Calculated properties

PBE predicts that Mg10RhNi3 (P63/mmc) has a magnetic moment of 0.00 μB per atom. revPBE predicts that Ga₂BAl₃N₆ (P31m) ((0001) biaxial strain, ε = +2%) has a direction-averaged hole mass mh (harmonic mean) of 0.637 m_0. PET-MAD-S 1.6+D3(BJ) (machine-learned potential) predicts that tetragonal LaOBiS₂ has a mean atomic volume of 22.4 A^3/atom. PBEsol gives AgCoNiAl₃ (P3m1) a density of states within about 0.2 eV of the Fermi energy of 0.454 states/eV per atom. PBE predicts that an atomically thin sheet of Re₂Se₃S has a calculated electronic band gap of 1.39 eV. LDA gives YScN₂ (P2/m) (remark: doubtful: it includes the strain energy of another functional's geometry) an energy relative to the C2/m ordering of 27.68 meV/atom. PET-OMat-S (machine-learned potential) predicts that In2GaAlAs4 (R3m) has a ΔEf of -0.29 eV per atom. r2SCAN gives InAl₇N₈ (P4/mmm) ((001) biaxial strain, ε = +1%) a calculated electronic band gap of 3.07 eV. MS2 predicts that zirconium monosilicide (Cmmm) has a density of states within about 0.2 eV of the Fermi energy of 0.427 states/eV per atom and a mean magnitude of the group velocity on the Fermi surface of 4.608 10⁵ m/s. PBE+D3(BJ) predicts that GaAlAsSb (R3m) ((0001) biaxial strain, ε = +2%) has a mean atomic volume of 27.0 A^3/atom. PBE gives CuSe (Cmcm) (+0.8% biaxial strain in the (001) plane) a density of states within about 0.4 eV of the Fermi energy of 0.376 states/eV per atom. HSE06@PBE predicts that Ga3Al3P5As (Pmm2) has a calculated minimum direct band gap of 2.220 eV. GW (G₀W₀@LDA) gives 2H-WSe2 (P63/mmc) (remark: doubtful) a calculated electronic band gap of 1.19 eV. Experiment gives it a band gap of 1.3 eV (2H, time-resolved ARPES). PBE+D3(BJ) gives In₃GaSe₂S₂ (R3m) ((0001) biaxial strain, ε = -0.5%) a CBM effective mass of 0.12 m_0. PET-OMAD-S (machine-learned potential) predicts that LiPbAlBi₂ (Pmmm) (remark: doubtful: it relaxed to a cell whose proportions differ from the given one's by over 8%) has a lowest optical-branch frequency at the BZ center (negative for an imaginary mode) of -25.97 cm⁻¹. PBE+U predicts that ZnRhCrO4 (P4322) has a mean atomic volume of 11.1 A^3/atom. HSE06 gives HfSiC₂ (P3m1) ((11-20) biaxial strain, ε = -0.5%) a calculated electronic band gap of 1.57 eV. PBE+D3(BJ) gives ScAgBr4 (P2/m) (-0.8% uniaxial strain along [001]) (remark: doubtful) a CBM effective mass of 1.51 m_0. rVV10 predicts that bunsenite (nickelous oxide) (remark: not the ground state) has a magnetic moment of 0.93 μB per atom. PBE gives Ge₃Si (P-4m2) (shear strain of +4.5% between the [100] and [001] directions) a calculated electronic band gap of 0.00 eV. HSE06 predicts that lutetium scandium oxide (I4/mcm) (keeping the BiScO₃ lattice) has a calculated electronic band gap of 3.72 eV. PBE gives MnCoOS (Cm) ([010] axis strained uniaxially by -1%) a maximum first-shell bond length around manganese of 2.091 Å and an average transverse strain of 0.265 %. PBEsol predicts that MnP-type iridium monosilicide (Pnma) has a density of states within about 0.4 eV of the Fermi energy of 0.378 states/eV per atom. PBE predicts that Mn2SSe (P21/m) has a mean atomic volume of 18.2 A^3/atom. PET-OMAD-S (machine-learned potential) gives Nb₃WMo₃ (R3m) ((0001) biaxial strain, ε = +3%) an E_strained − E_unstrained of 29.96 meV/atom and a mean in-plane normal stress in the tension-positive convention of 9.329 GPa. PBE gives AuCuCl₂ (P4/mmm) (remark: doubtful) a theoretical density of 5.277 g/cc, an average distance from each atom to its closest neighbor of 2.304 Å, a lattice constant a of 4.757 Å, a c-axis lattice parameter of 4.609 Å and an average of the 6 shortest interatomic distances from the Au site of 3.011 Å. PBE gives YSc₂InN₄ (I4/mmm) ([110] axis strained uniaxially by -3%) a lattice constant a of 4.630 Å, a c-axis lattice parameter of 9.399 Å, a theoretical density of 5.766 g/cc, an average distance from each atom to its closest neighbor of 2.315 Å, a shortest bond length from In to its first coordination sphere of 2.315 Å and a maximum first-shell bond length around indium of 2.360 Å. LDA predicts that In₃V₃N₈ (P-6) (remark: doubtful: it includes the strain energy of another functional's geometry) has a ΔEf of -0.42 eV per atom. revTPSS gives NiCu₅Al₂ (R-3m) ((11-20) biaxial strain, ε = -3%) a density of states within about 0.2 eV of the Fermi energy of 0.303 states/eV per atom. PBE gives an atomically thin sheet of BiGe₂SbS₅ (keeping the InGe₂SbS₅ lattice) (remark: doubtful) a CBM depth below vacuum of 4.78 eV. MACE-MPA-0 (machine-learned potential) gives m-zirconium(IV) oxide ([001] axis strained uniaxially by +1%) an E_strained − E_unstrained of 0.827 meV/atom and a longitudinal stress in uniaxial tension (+) or compression (−) of 2.193 GPa. PBEsol gives Li₂In₂SeS₃ (C2) an isotropic aggregate VS of 2.034 km/s and an elastic Debye temperature θD of 237.8 K.